First-principles data

The (100) surface of orthorhombic ZnSiN2 in Pna21 (5.2 Å film) was studied in DFT (PBE), where its valence band maximum below the vacuum level equals 5.6 eV.
the fluorite-type strontium fluoride(111) surface (13.3 Å thick layer) was studied in DFT (PBE), where its theoretical band gap equals 6.5 eV.
Within r2SCAN meta-GGA, orthorhombic ordered Sn0.5Si0.25Ge0.25O2 in Immm is found to have an average electron effective mass of 0.23 m0.
monoclinic ordered W0.25Mo0.75S1.5Te0.5 in Pm was studied in SevenNet-l3i5+D3(BJ) (machine-learned potential), where its V/N equals 19 Å³ per atom.
Sb at the Mg position in trigonal Zn2MgO3 in P-3m1 (in-plane biaxial strain of +3%, (0001) orientation (pseudocubic {111}), 1-in-4 substitution) was studied in MACE-MPA-0 (machine-learned potential), where its energy of substitution equals 6.3 eV.
Sc substituting for Zr in ZrTiSi4 in F222 (1 in 6) was studied in DFT (PBE), where its lattice parameter a equals 4.962 Å, its b-axis lattice constant equals 8.499 Å, its unit-cell edge length c equals 8.802 Å, its ⟨d_NN⟩ (dopant site, 10-fold coordination) equals 2.761 Å and its volume change per atom equals -0.169 %.
Within HSE06@PBE, the (100) surface of rutile MgF2 in P42/mnm (4.6 Å film) is found to have a valence band maximum below the vacuum level of 11.3 eV.
the rutile chromium dioxide(100) surface in P42/mnm (4.4 Å thick layer) was studied in MACE-MPA-0 (machine-learned potential), where its γ_surf equals 1.0 J/m^2.
Within WC, the (001) surface of PdSe2 in Pa-3 (9.3 Å film) is found to have a workfunction of 4.8 eV. As measured, PdSe2 (puckered pentagonal layered, Pbca) has a work function of 4.88 eV (film, 20 layers, Kelvin probe force microscopy).
Within DFT (PBE), a neutral Ge vacancy in orthorhombic ordered Sn0.5Ge0.5O2 in Cmmm (supercell of 24 atoms) is found to have a total spin magnetic moment of the cell of 3.948 μB and a largest local magnetic moment (spin contribution) of 0.480 μB.
Neutral B on the P site (3-fold site) in trigonal InBP2 in P3m1 (supercell of 36 atoms) was studied in r2SCAN meta-GGA, where its average displacement of first-nearest-neighbor atoms away from the defect site equals -0.249 Å and its maximum host-atom displacement equals 0.341 Å.
Within DFT (PBEsol), a neutral O vacancy (site 2 of 4) in VNb2TaO8 in Cmm2 (24-atom cell) is found to have a N(E) within ~0.4 eV of E_F of 0.465 states/eV per atom, a spin polarization ratio near the Fermi energy of 31.80 %, a total spin magnetic moment of the cell of 3.991 μB and a largest local magnetic moment (spin contribution) of 1.480 μB.
Within r2SCAN meta-GGA, Sn at the In position (site 2 of 2) in monoclinic Al2InP3 in Cm (1 of 6 replaced) (remark: doubtful: it includes the strain energy of another functional's geometry) is found to have an energy of substitution of 1.5 eV.
Within DFT (PBE), the (110) surface of beta-brass (CuZn) in Pm-3m (8.2 Å film) (remark: doubtful: it includes the strain energy of another functional's geometry) is found to have a γ_surf of 1.0 J/m^2.
orthorhombic Li3PSe2S2 in Fmm2 was studied in DFT-LDA, where its mass density equals 2.874 g cm⁻³, its avg. NN distance r_NN equals 2.219 Å, its lattice parameter a equals 7.982 Å, its b-axis lattice constant equals 8.033 Å, its unit-cell edge length c equals 9.870 Å and its mean S NN distance equals 2.050 Å.
Within r2SCAN+rVV10, a neutral native Sb interstitial in half-Heusler NiScSb (24-atom supercell, referenced to the pure elements) (remark: doubtful: it includes the strain energy of another functional's geometry) is found to have a defect formation energy of 5.7 eV.
the orthorhombic In3P2As(100) surface in Imm2 (4.2 Å thick layer) was studied in HSE06@PBE, where its valence band maximum below the vacuum level equals 5.6 eV.
Within DFT-LDA, the δ-tungsten mononitride(11-20) surface (7.2 Å thick layer) is found to have a N(E) within ~0.2 eV of E_F of 0.629 states/eV per atom.
Within DFT (PBE), a neutral Zr vacancy in Zr2GeSiS2 in P-4m2 (24-atom cell) is found to have a theoretical E_gap (HOMO-LUMO) of 0.000 eV.
Pd at a substitutional site (site 1 of 2) in dhcp silver (1 of 36 replaced) was studied in DFT-LDA (remark: doubtful), where its N(E) within ~0.4 eV of E_F equals 0.289 states/eV per atom.
Within PET-OMat-S (machine-learned potential), Cr at the Pt position in cubic PtCs2H6 in Fm-3m (1 of 4 replaced) is found to have an energy of substitution of 2.9 eV.
Within r2SCAN meta-GGA, a neutral Mg vacancy in trigonal HgCdMgSe3 in P3m1 (24-atom supercell, referenced to the pure elements) is found to have a defect formation energy of 5.1 eV.
Within SCAN, Ta at the Mo position in rutile molybdenum dioxide in P42/mnm (1 of 8 replaced) is found to have a N(E) within ~0.4 eV of E_F of 0.224 states/eV per atom, a spin polarization ratio near the Fermi energy of 98.56 %, a total spin magnetic moment of the cell of 15 μB and a largest local magnetic moment (spin contribution) of 2.034 μB.
Within DFT (PBEsol), the trigonal ordered Sn0.25Ge0.75(10-10) surface in P-3m1 (d_slab = 3.6 Å, hydrogen termination) is found to have an electron affinity (EA) of 3.6 eV.
Within DFT (PBEsol), the monoclinic AgPS3(010) surface in C2/m (6.7 Å thick layer) is found to have a theoretical direct band gap of 1.859 eV.
Within DFT (PBE), the (110) surface of MoCrAl in I4mm (4.4 Å film) (remark: doubtful) is found to have a N(E) within ~0.2 eV of E_F of 1.101 states/eV per atom.
the chalcostibite copper antimony disulfide(100) surface (6.0 Å thick layer) was studied in HSE06 hybrid DFT (remark: doubtful: the step to a band edge, which was taken from another method's bands, may not hold here), where its electron affinity (EA) equals 4.8 eV. As measured, CuSbS2 (Pnma) has an electron affinity of 3.43 eV (XPS).
Within DFT (PBEsol), the tetragonal Fe2MgO3(001) surface in I4/mmm (6.4 Å thick layer) is found to have a workfunction of 3.2 eV.
A 2D sheet of tetragonal ZnGeSb2 in P-4m2 (N = 3 layers) was studied in rev-vdW-DF2, where its workfunction equals 4.6 eV.
the dhcp cobalt(0001) surface (14.1 Å thick layer) was studied in DFT-LDA, where its workfunction equals 5.3 eV. In the lab, Co (hcp, P63/mmc) shows a work function of 5.1 eV ((0001) face, 300 K, photoemission).
Within r2SCAN0, Ga at the Zn position (site 5 of 6) in trigonal Zn3SeTe2 in P3m1 (dopant: Ga, 5.56%) is found to have a theoretical E_gap (HOMO-LUMO) of 0.000 eV.
Cu substituting for Zn (site 2 of 2) in CdZn3O4 in Amm2 (8.33% Cu) was studied in DFT (PBEsol), where its lattice parameter a equals 3.280 Å, its b-axis lattice constant equals 7.846 Å, its unit-cell edge length c equals 8.317 Å, its ⟨d_NN⟩ (dopant site, 4-fold coordination) equals 2.000 Å and its volume change per atom equals 0.044 %.